tetragonal AlIr2Mn in P4/mmm | EV93 | magnetization M: 1.00 μB per atom
trigonal AlFe2 in P-3m1 | rMGGAC | magnetization M: 1.65 μB per atom
orthorhombic NbCr2TiO8 in C222 | AM05 | magnetization M: 0.42 μB per atom
Pt5Ni4Co in P4/mmm | BEEF-vdW | magnetization M: 0.62 μB per atom
hexagonal Pd3V in P6_3/mmc | r²SCAN | magnetization M: 0.00 μB per atom
monoclinic NiCuO2 in C2/m, 120° spin spiral | r²SCAN | magnetization M: 0.00 μB per atom
rhombohedral Cr2S3 in R-3c | PBEsol | magnetization M: 0.00 μB per atom
orthorhombic PdCo in Pmma, ε_biax = -3% in the (001) plane | vdW-DF | magnetization M: 1.10 μB per atom; vs experimental value: unstrained PdCo (phase not stated): saturation moment per atom = 1.16 μB
rhombohedral Ti3MnO8 in R-3m | HSE06 | magnetization M: 0.25 μB per atom
cubic Ti2V2O7 in Fd-3m, fixed Al2Ti2O7 cell | BLYP | magnetization M: 0.36 μB per atom
MnCu2Zn in P4/mmm, -1.5% biaxial strain in the (001) plane, other dimensions held | r²SCAN | magnetization M: 0.00 μB per atom
rhombohedral PtMnTe in R3m, [1-100] axis strained uniaxially by -1.5% | r²SCAN | magnetization M: 0.00 μB per atom
tetragonal VAg2Cl5Br in I4mm | PBEsol | magnetization M: 0.15 μB per atom
orthorhombic CoMnB2 in Pmc2_1, at a pressure of 6 GPa | PBEsol | magnetization M: 0.47 μB per atom; vs experimental value: Co0.5Mn0.5B (alloy, Pnma) at ambient pressure: saturation moment per atom = 0.4245 μB (VSM)
MnS6F2 in C2/m, -3.6% biaxial strain in the (010) plane | M11 | magnetization M: 0.56 μB per atom
monoclinic SmS2 in P2_1/c | r2SCAN+D3(BJ) | magnetization M: 1.72 μB per atom